Computed values

Task: estimate the PBE result for orthorhombic CoMnNiS$_4$ (space group Imma).
Answer: net magnetization 0.33 μB/atom

Task: estimate the PBEsol result for Li3Fe3TeO8 (space group R-3m) (+1.6% uniaxial strain along [0001], other dimensions held).
Answer: net magnetization 0.87 μB/atom

Task: estimate the r2SCAN result for L10 PdFe (space group P4/mmm).
Answer: net magnetization 1.75 μB/atom
Experimentally, PdFe (disordered fcc, Fm-3m) has a saturation moment per atom of 1.5 μB (298 K, atomically disordered).

Q: What does PBEsol give for Fe2GaAl (space group P4/mmm)?
A: The net magnetization is 0.35 μB/atom.

Q: What does PBE give for V2HF (space group P-4m2)?
A: The net magnetization is 0.55 μB/atom.

Task: estimate the vdW-DF-cx result for Li2FeNiO4 (space group I-4m2) (+0.8% biaxial strain in the (110) plane).
Answer: net magnetization 0.43 μB/atom

Task: estimate the PBE+U result for monoclinic Na$_3$LiNiO$_3$ (space group Cc).
Answer: net magnetization 0.25 μB/atom

Q: What does r2SCAN give for orthorhombic Ni$_3$Fe (space group Pmmn)?
A: The net magnetization is 1.27 μB/atom.
In the lab, Ni3Fe (Pm-3m) shows a saturation moment per atom of 1.183 μB (magnetic induction).

Task: estimate the LAK result for tetragonal Pb$_2$ZrRuO$_6$ (space group P4/mmm) (remark: doubtful).
Answer: net magnetization 0.21 μB/atom

Q: What does PBEsol give for Co3Fe (space group Pm-3m)?
A: The net magnetization is 1.87 μB/atom.

Task: estimate the PBEsol result for rhombohedral NbV$_2$MoS$_6$ (space group R3).
Answer: net magnetization 0.06 μB/atom

Task: estimate the LDA result for hexagonal manganese selenide (space group P6$_3$/mmc) ([0001] axis strained uniaxially by -0.5%).
Answer: net magnetization 0.00 μB/atom